Computed values

Compound	Space group	Case	measured	Functional	Remark	Result
Nb5Pd2	I4/mmm, No. 139	-	-	r²SCAN	-	calculated bandgap energy 0.00 eV
BaCuOS	Pmmm, No. 47	-	-	r²SCAN	-	V/N 20.1 Å3/atom
Al4Co5Cu	P4/mmm, No. 123	pressure: 2.5 GPa	-	r²SCAN	-	magnetic moment 0.16 μ_B/atom
Cu2Mg3P4Zn2	P-3m1, No. 164	-0.8% [11-20] uniaxial strain	-	r²SCAN	-	average strain perpendicular to the loading direction 0.255 %
AgCo	P3m1, No. 156	fixed CoCu cell	-	PBEsol	-	average distance from each atom to its closest neighbor 2.361 Å; mean bond length between the Ag site and its 12 nearest neighbours 2.542 Å
HfIrSi	P-62m	-	-	r²SCAN	-	mass per unit volume 14.13 g/cc; average distance from each atom to its closest neighbor 2.557 Å; a-axis length 6.414 Å; unit-cell edge length c 3.945 Å; mean bond length between the Hf site and its 15 nearest neighbours 3.004 Å
melilite-type Ba2CdGe2O7	-	-	-	r²SCAN	-	V/N 17.4 Å3/atom
Ba2InP2	Cmc21	+0.5% biaxial strain in the (001) plane	-	PBEsol	-	V/N 30.9 Å3/atom
Pd2NiGa	P4/mmm	-	-	PET-OMat-S (machine-learned potential)	-	enthalpy of formation -0.39 eV/atom
Cd2La5Sn	I4/mcm, No. 140	(001) plane strained biaxially by -2.4%	-	HSE06	-	DOS near E_F (about ±0.4 eV) 1.034 states/eV per atom; strain energy per atom 6.839 meV per atom; ⟨σ_∥⟩ (tension positive) -1.256 GPa
Zn2OCl2	Fddd	+0.5% uniaxial strain along [001]	-	r²SCAN	doubtful	hole effective mass m_h* harmonically averaged over directions 1.284 m_e
ZrTiSe4	P2/m	-	-	LDA	-	DOS near E_F (about ±0.2 eV) 0.219 states/eV per atom
H2LaLuO2S2	Pm, No. 6	-	-	MACE-MPA-0 (machine-learned potential)	-	bulk elastic modulus 64 GPa
Cd2Hg2SeTe3	P1	-	-	PET-OMat-S (machine-learned potential)	-	enthalpy of formation -0.32 eV/atom
CdF6MgRb2	Fm-3m, No. 225	-	-	PBEsol+D3	doubtful	hole effective mass m_h* harmonically averaged over directions 2.551 m_e
O10P3Sn2	Cm, No. 8	-	-	r²SCAN	doubtful: the average over energy may be far from the value at the Fermi level itself, and can even change the other way	DOS near E_F (about ±0.4 eV) 0.227 states/eV per atom
KMn2Br7	Cmmm	-	-	PBEsol+DMFT	not the ground state	maximum long-time d-shell magnetic moment in the paramagnetic phase 4.214 Bohr magnetons; largest instantaneous d-electron local moment 4.304 Bohr magnetons
HfRh5Y4	P4/mmm, No. 123	-	-	PET-OMat-S (machine-learned potential)	-	V/N 19.6 Å3/atom
F6InTi	R-3, No. 148	-	-	SevenNet-l3i5 (machine-learned potential)	doubtful: it relaxed to a cell whose proportions differ from the given one's by over 8%	bulk elastic modulus 44 GPa
MgSe4Zn3	P3m1, No. 156	-	-	HSE06@PBE	-	calculated bandgap energy 2.52 eV
Ir2Pt7	P-31m, No. 162	-	-	SevenNet-0 (machine-learned potential)	-	V/N 15.5 Å3/atom
CoPd	P4/nmm, No. 129	-	Co0.5Pd0.5 (alloy, Fm-3m): ordered moment = 1.97 μB (for Co, magnetic diffuse neutron scattering)	r²SCAN	-	DOS near E_F (about ±0.2 eV) 0.910 states/eV per atom; avg. Fermi velocity v_F 3.461 10⁵ m/s; spin polarization near the Fermi level -71.67 %; maximum local spin moment 2.134 Bohr magnetons; M_orb for the most magnetic atomic species 0.089 Bohr magnetons
Au6In2Sn	C2/m, No. 12	-	-	r2SCAN+SOC	-	DOS near E_F (about ±0.2 eV) 0.281 states/eV per atom
Br2CuFeI2	P1, No. 1	(010) plane strained biaxially by -2%	-	HSE06	-	calculated bandgap energy 2.00 eV
FePtPdMn	I-4m2	-	-	LDA	not the ground state; doubtful: it includes the strain energy of another functional's geometry	enthalpy of formation -0.01 eV/atom
MnNi2Sb	Pm-3m, No. 221	-	-	PBEsol	-	a-axis length 6.046 Å; mass per unit volume 8.839 g/cc; average distance from each atom to its closest neighbor 2.523 Å; minimum distance from Ni to its nearest neighbors 2.424 Å; distance from Ni to its farthest first-shell neighbor 2.812 Å
pyrite-type O2Pb	-	-	O2Pb (P42/mnm): volume = 13.88 Å³/atom (diffraction)	WC	-	V/N 13.5 Å3/atom
Al4In2PSb5	P3m1, No. 156	-	-	vdW-DF-cx	-	calculated bandgap energy 0.00 eV
CrMoN2	Cm, No. 8	-	-	MACE-MPA-0 (machine-learned potential)	-	enthalpy of formation -0.39 eV/atom
Ag3Se4V	Imm2, No. 44	-	-	PBEsol	-	magnetic moment 0.06 μ_B/atom
AuRuY	Imma, No. 74	-	-	PBEsol	-	calculated bandgap energy 0.00 eV
As2Bi4S3	P-3m1, No. 164	-	-	HSE06+D3	-	calculated smallest direct gap 1.201 eV